PBE+D3(BJ) predicts that InGa3Se2S2 (P3m1) (+3.6% biaxial strain in the (10-10) plane) has a hole mass (harmonic mean over directions) of 0.332 m_e, an energy relative to the unstrained cell of 10.86 meV/atom and a mean in-plane stress, positive in tension of 1.928 GPa. GGA-PBEsol predicts that GeSn3C4 (R3m) (at 15 GPa) has a lattice constant a of 3.049 Å, a lattice constant c of 40.01 Å, a density of 7.373 g/cm³, a mean distance to the nearest neighbour of 1.970 Å and a mean distance from the Sn site to its first shell of neighbours of 2.095 Å. r²SCAN predicts that Na3Cr2Co2O8 (Pmmn) has a largest spin moment on one atom of 2.700 μB. SevenNet-l3i5 (machine-learned potential) predicts that SrCaHfSnO6 (F-43m) has an energy of formation of -2.73 eV per atom. DFT-LDA gives Ta2O5 (tantalum(V) oxide) (Pbam) a calculated band gap of 2.73 eV. When Ta2O5 (phase not stated) is measured, the band gap is 3.9 eV. GGA-PBE predicts that SrMg2Bi2 (P-3m1) (on the lattice of BaMg2Bi2) has a calculated band gap of 0.16 eV. r²SCAN predicts that Ru2IrCo (P3m1) (-1% biaxial strain in the (0001) plane) has a net moment of 0.50 μB per atom. PET-OMAD-S (machine-learned potential) gives TiTaSi4 (P21/m) (+1% biaxial strain in the (001) plane, other dimensions held) an energy relative to the unstrained cell of 2.868 meV/atom and a mean in-plane stress, positive in tension of 3.163 GPa. GGA-PBEsol gives BiSb (bismuth antimonide) (Fm-3m) a volume of 31.2 Å³ per atom. PET-OMAD-S (machine-learned potential) gives YSc2AlN4 (R3m) (remark: without LO-TO splitting) a top optical phonon of 673 cm⁻¹. HSEsol gives Sr2ScNbO6 (Amm2) (+1.5% biaxial strain in the (010) plane) a calculated smallest direct gap of 3.101 eV. SevenNet-l3i5 (machine-learned potential) gives CrMoN2 (P-3m1) (remark: without LO-TO splitting) a top optical phonon of 641 cm⁻¹. GGA-PBE predicts that ScIn4AlN6 (Cm) (+2% uniaxial strain along [100], other dimensions held) has a calculated smallest direct gap of 0.703 eV. DFT-LDA predicts that alpha-GeTe (R3m) (+1% biaxial strain in the (0001) plane) has a volume of 25.9 Å³ per atom. In experiments on unstrained GeTe (Fm-3m), the volume is 26.81 Å³/atom (diffraction). GGA-PBE gives NbSiC2 (P63mc) (at 16 GPa) a density of states at the Fermi level of 0.427 states/eV per atom. GGA-PBEsol gives K4AgAuSbAs (Cm) an energy of formation of -0.43 eV per atom.